Calculated properties

1. C2H9N4O4P in Cc: HSE06+D3 mean atomic volume 8.9 Å3/atom; vs experiment: volume 9.31 Å³/atom (293 K, diffraction)
2. orthorhombic SnTi3: PET-OMAD-S (machine-learned potential) mean atomic volume 17.3 Å3/atom
3. VTiGe2Si2 in F222: optB88-vdW mean atomic volume 14.8 Å3/atom
4. YbRbSe2 in P63/mmc: PET-OMat-S (machine-learned potential) mean atomic volume 30.2 Å3/atom
5. ordered MgSe0.5S0.5 in P-4m2, -1% uniaxial strain along [100]: DFT-HSE06 mean atomic volume 24.3 Å3/atom
6. CrHfZr4N6 in C2/m: MACE-MPA-0 (machine-learned potential) mean atomic volume 12.9 Å3/atom
7. ordered Cd0.125Hg0.125Zn0.75Te in Cm, +1.5% uniaxial strain along [010]: Stillinger-Weber (force field) mean atomic volume 29.8 Å3/atom
8. C3H6Cl6Si3 in P-1, at 1 GPa: r2SCAN+D3(BJ) mean atomic volume 15.4 Å3/atom; vs experiment: C3H6Cl6Si3 (P-1) at ambient pressure: volume 17.37 Å³/atom (293 K, diffraction)
9. AlFeOsTi in F-43m, +2.4% biaxial strain in the (001) plane: DFT-r2SCAN mean atomic volume 13.7 Å3/atom
10. Si20H46N2O2Zn2 in P-1: SevenNet-l3i5+D3(BJ) (machine-learned potential) (remark: doubtful: it relaxed to a cell whose proportions differ from the given one's by over 8%) mean atomic volume 12.7 Å3/atom
11. In4GaAs3Sb2 in Imm2, +0.75% biaxial strain in the (010) plane: DFT-PBEsol mean atomic volume 24.0 Å3/atom
12. IrRu6 in R-3m: DFT-HSE06 mean atomic volume 13.4 Å3/atom
13. ordered Sn0.5Ge0.5 in C2/m, -1.6% biaxial strain in the (001) plane: PET-MAD-S 1.6 (machine-learned potential) mean atomic volume 28.4 Å3/atom
14. Cr2Ta3 in I4/mmm, +3.6% biaxial strain in the (001) plane: DFT-r2SCAN mean atomic volume 16.0 Å3/atom
15. La12Pb3Al in P4/mmm: DFT-HSE06 mean atomic volume 32.6 Å3/atom
16. C10H8N2S2 in P21/c, at 4.5 GPa: HSE06+D3 mean atomic volume 8.9 Å3/atom; vs experiment: C10H8N2S2 (P21/c) at ambient pressure: volume 10.94 Å³/atom (153 K, diffraction)
17. Ni3NbSi2 in C2/m: DFT-HSE06 mean atomic volume 12.3 Å3/atom
18. AgGaSO in C2: SevenNet-0 (machine-learned potential) (remark: doubtful: a label or description may not fit the structure that was computed) mean atomic volume 17.7 Å3/atom
19. BaSbO3 in C2/m, +2.25% uniaxial strain along [001]: DFT-HSE06 mean atomic volume 15.3 Å3/atom
20. Al3CuTi2 in P63/mmc: PET-OMat-S (machine-learned potential) mean atomic volume 15.3 Å3/atom
21. CaIrO3-type Al2O3 in Cmcm, at 4.5 GPa: DFT-r2SCAN mean atomic volume 8.0 Å3/atom; vs experiment: Al2O3 (R-3c) at ambient pressure: volume 8.47 Å³/atom (diffraction)
22. YbCo2Ga2 in I4/mmm, -1% biaxial strain in the (001) plane: DFT (LDA) mean atomic volume 14.9 Å3/atom
23. Ag4TiMg in Cmmm, +0.75% uniaxial strain along [100]: HSE12 mean atomic volume 17.3 Å3/atom
24. Al2IBr in C2/m: r2SCAN+D3(BJ) mean atomic volume 35.9 Å3/atom
25. wurtzite aluminum antimonide: PET-OMat-S (machine-learned potential) mean atomic volume 30.2 Å3/atom; vs experiment: AlSb (F-43m): volume 28.86 Å³/atom (diffraction)
26. rhodium monoarsenide (RhAs) in P63/mmc: DFT (LDA) mean atomic volume 15.6 Å3/atom; vs experiment: RhAs (Pnma): volume 15.09 Å³/atom (diffraction)
27. ordered Sc0.5Ga0.5YN2 in Cmmm: DFT-PBEsol mean atomic volume 12.7 Å3/atom
28. InAl4As4Sb in I-4m2, +2.4% biaxial strain in the (001) plane: DFT-HSE06 mean atomic volume 25.7 Å3/atom
29. CoVGe2 in P4/nmm: DFT-r2SCAN mean atomic volume 13.4 Å3/atom
30. C10H8Br2Cl2N2Pt in P-1: HSE06+D3(BJ) mean atomic volume 12.9 Å3/atom; vs experiment: volume 13.07 Å³/atom (150 K, diffraction)
31. ordered Y3RhAl2.5Ga0.5Ge2 in Amm2: DFT-r2SCAN mean atomic volume 19.6 Å3/atom
32. NiSbO2 in C2221, no spin: DFT-r2SCAN mean atomic volume 13.3 Å3/atom